Task: estimate the r²SCAN result for interstitial O in Mo4N3 in Imm2 (remark: with one N atom pushed out of its site, with the framework broken).
Answer: binding energy E<sub>b</sub> of one inserted O atom 0.73 eV

Q: What does r²SCAN give for cubic CoNb<sub>3</sub> in Pm-3n?
A: The calculated density is 8.60 g/cm3, the formation energy ΔE<sub>cp</sub> relative to the most competing phases is 58 meV atom⁻¹, the crystal binding energy relative to isolated atoms is 6.02 eV atom⁻¹ and the density of states at the Fermi level is 0.64 per eV per atom.

Q: What does the study of a defect in DD-RSH-CAM (with r2SCAN+rVV10's lattice and size correction) give for the point defect H<sub>i</sub> in cinnabar (HgS) in P3<sub>2</sub>21?
A: The donor level below the CBM (DD-RSH-CAM) is 0.13 eV, the DD-RSH-CAM acceptor transition level of the defect relative to the valence band maximum is 2.23 eV, the depth of the deepest CTL from the closest band edge (DD-RSH-CAM functional) is 0.13 eV and the ΔE<sub>form</sub>(H_i, q = +1, E<sub>F</sub> = E<sub>VBM</sub>) from DD-RSH-CAM with a H<sub>2</sub>(g) reservoir is -0.31 eV.

Q: What does r²SCAN give for the (100) surface of TbScS3 in Pnma?
A: The specific surface energy is 0.85 J m⁻².

Q: What does r²SCAN give for a (11-2) slab of monoclinic N<sub>4</sub>Sc<sub>5</sub>Zr in C2/m?
A: The work function Φ is 2.60 eV.

Task: estimate the r²SCAN result for a (110) slab of tetragonal CaPd<sub>2</sub>Zr in P4/mmm.
Answer: specific surface energy 1.09 J m⁻²

Q: What does the Bethe-Salpeter equation (on r2SCAN's bands) give for tetragonal S<sub>2</sub>Si in I-42d (gap: HSE06)?
A: The lowest singlet exciton binding energy from the Bethe–Salpeter equation is 0.209 eV and the energy spacing from the lowest singlet exciton (S<sub>1</sub>) to the first nondark one is 0.000 meV.

Task: estimate the r2SCAN+rVV10 result for cubic Ga<sub>3</sub>RuY in Pm-3m.
Answer: calculated density 7.71 g/cm3, formation energy ΔE<sub>cp</sub> relative to the most competing phases 13 meV atom⁻¹, crystal binding energy relative to isolated atoms 4.67 eV atom⁻¹ and density of states at the Fermi level 0.33 per eV per atom

Task: estimate the DFT-LDA result for monoclinic Hf<sub>4</sub>N<sub>8</sub>Zr<sub>3</sub> in C2/m.
Answer: volume 11.9 Å3/atom

Q: What does r²SCAN give for the cubic Tb2PtZn(111) surface in Fm-3m?
A: The work function Φ is 3.26 eV.

Q: What does r²SCAN give for hexagonal Al<sub>4</sub>C<sub>4</sub>Si in P6<sub>3</sub>cm?
A: The formation energy per atom is -0.21 eV atom⁻¹.

Task: estimate the the study of doping limits (r2SCAN, against HSE06's band edges) result for M-DyO<sub>4</sub>Ta.
Answer: E<sub>C</sub> − E<sub>F</sub> at the n-type doping limit 0.45 eV and VBM-referenced Fermi energy at the hole-doping limit 1.13 eV

Task: estimate the evGW0 from r2SCAN result for orthorhombic ordered TlSe<sub>0.5</sub>S<sub>0.5</sub> in Fmmm.
Answer: evGW0 direct band gap 1.63 eV

Task: estimate the r²SCAN result for a (010) slab of monoclinic CoP<sub>3</sub>Si<sub>3</sub> in P2<sub>1</sub> (non-spin-polarized) (remark: may be polar).
Answer: specific surface energy 1.45 J m⁻²

Q: What does HSE give for tetragonal CaI<sub>6</sub>Sr<sub>2</sub> in P4<sub>2</sub>/mnm?
A: The theoretical smallest valence-to-conduction band separation at the same k-point is 4.72 eV, the bandgap calculated with spin–orbit coupling (SOC) is 4.61 eV, the calculated density is 3.81 g/cm3 and the formation energy ΔE<sub>cp</sub> relative to the most competing phases is 32 meV atom⁻¹.

Q: What does r²SCAN give for monoclinic MoTi<sub>3</sub>V in C2/m?
A: The net magnetization is 0.00 μB/atom.

Q: What does r²SCAN give for the tetragonal CeCo2Ge2(105) surface in I4/mmm?
A: The work function Φ is 3.75 eV.

Q: What does r²SCAN give for tetragonal MoSi<sub>2</sub>Zr<sub>2</sub> in P4/mbm?
A: The incompressibility is 172 GPa.

Q: What does r2SCAN+rVV10 give for a (101) slab of tetragonal Ag<sub>2</sub>GaInTe<sub>4</sub> in I-4?
A: The depth of the conduction band minimum below the vacuum level in semilocal DFT is 4.31 eV and the semi-local DFT ionization potential (IP) is 5.12 eV.

Task: estimate the r²SCAN result for cubic Bi<sub>3</sub>O<sub>6</sub>Sc in Ia-3.
Answer: calculated density 8.09 g/cm3, formation energy ΔE<sub>cp</sub> relative to the most competing phases 120 meV atom⁻¹ and crystal binding energy relative to isolated atoms 4.58 eV atom⁻¹

Q: What does r2SCAN+rVV10 give for orthorhombic Ca<sub>2</sub>IrLa in Pnma?
A: The calculated density is 5.66 g/cm3, the formation energy ΔE<sub>cp</sub> relative to the most competing phases is 24 meV atom⁻¹, the crystal binding energy relative to isolated atoms is 4.44 eV atom⁻¹ and the density of states at the Fermi level is 0.59 per eV per atom.

Q: What does r2SCAN+rVV10 give for tetragonal Tb2Au2In in P4/mbm?
A: The elastic shear modulus is 35 GPa and the modulus of elasticity is 94 GPa.

Q: What does r²SCAN give for hexagonal Pd<sub>2</sub>Sn<sub>3</sub> in P6<sub>3</sub>/mmc?
A: The elastic shear modulus is 32 GPa and the modulus of elasticity is 87 GPa.

Task: estimate the r²SCAN result for tetragonal DyCuBi2 in P4/nmm.
Answer: calculated density 10.93 g/cm3, formation energy ΔE<sub>cp</sub> relative to the most competing phases 87 meV atom⁻¹ and density of states at the Fermi level 0.29 per eV per atom

Task: estimate the r²SCAN result for orthorhombic MgOZr<sub>3</sub> in Cmcm.
Answer: mean linear thermal expansion coefficient at 300 K within the full quasi-harmonic approximation (r2SCAN) 8.5 ppm/°C and percentage of the positive CTE contribution offset by negative-Grüneisen modes at 300 K (r2SCAN) 0.00 %

In the lab, LaSi (Pnma) shows a volume of 25.16 Å³/atom (diffraction).
Task: estimate the r2SCAN+rVV10 result for FeB-type LaSi in Pnma.
Answer: volume 25.6 Å3/atom

Q: What does r²SCAN give for a (310) slab of cubic Al<sub>4</sub>Cu<sub>3</sub> in Ia-3d?
A: The specific surface energy is 1.40 J m⁻².

Q: What does r2SCANh give for tetragonal La<sub>32</sub>N<sub>31</sub>P in P4mm?
A: The calculated density is 6.70 g/cm3 and the formation energy ΔE<sub>cp</sub> relative to the most competing phases is 22 meV atom⁻¹.

Task: estimate the r²SCAN result for a (110) slab of triclinic CaFNaO<sub>10</sub>Si<sub>4</sub>Sr in P-1.
Answer: specific surface energy 0.94 J m⁻²

Q: What does r²SCAN give for the (010) surface of Tb2Ni2Al in Cmmm (no spin)?
A: The specific surface energy is 1.41 J m⁻².

Q: What does r²SCAN give for cubic Fe<sub>3</sub>Pd in Fm-3m?
A: The calculated density is 8.82 g/cm3, the formation energy ΔE<sub>cp</sub> relative to the most competing phases is 84 meV atom⁻¹, the crystal binding energy relative to isolated atoms is 4.51 eV atom⁻¹ and the density of states at the Fermi level is 0.61 per eV per atom.

Q: What does GGA-PBEsol give for triclinic NdO<sub>32</sub>Zr<sub>15</sub> in P1 (remark: 4f moments left out)?
A: The net magnetization is 0.00 μB/atom.